Computed values

Measurements on MgAg (Pm-3m) find a volume of 18.16 Å³/atom (diffraction). Calculations on CsCl-type MgAg with PBEsol yield a V/N of 18 A^3/atom.

With RPBE, we obtain for zinc blende aluminum phosphide [F4̄3m] (+2.25% (001) biaxial strain) a V/N of 22 A^3/atom.

Calculations on Ag1 Ga1 Sn1 [I4mm] with PBEsol yield a V/N of 20 A^3/atom.

Experiment gives HgS (P3121) a volume of 23.55 Å³/atom (diffraction). Calculations on HgS [P3121] with PBEsol yield a V/N of 21 A^3/atom.

Calculations on Ag1 Al1 Mo2 O8 [P2] with MACE-MPA-0 (machine-learned potential) yield a V/N of 12 A^3/atom.

Calculations on CdZrO3 [R3c] with PBEsol yield a V/N of 13 A^3/atom.

With LDA, we obtain for PbHg2I6 [R3m] a V/N of 35 A^3/atom.

Calculations on Au1 In2 Sb3 [P3̄m1] with PBEsol yield a V/N of 26 A^3/atom.

Calculations on Co5 Fe3 [Pmm2] (-1.6% (010) biaxial strain) with PBEsol (remark: doubtful) yield a V/N of 10 A^3/atom.

Calculations on Ag1 Li1 O1 [I4/mmm] with r2SCAN+D3(BJ)-ATM yield a V/N of 13 A^3/atom.

Calculations on W3MoO12 [Amm2] (-1.2% uniaxial strain along [010]) with r²SCAN yield a V/N of 14 A^3/atom.

Calculations on WSe₃ (tungsten triselenide) [P4/nmm] with PET-OMAD-S (machine-learned potential) (remark: doubtful: it relaxed to a cell whose proportions differ from the given one's by over 8%) yield a V/N of 32 A^3/atom.